Simulation summary

Crystal, Theory, Computed energy gap [eV], measured
chalcopyrite BeGeN2, HSE06, 4.5, "BeGeN2 (Pmc21): band gap = 4.9 eV (powder, diffuse reflectance)"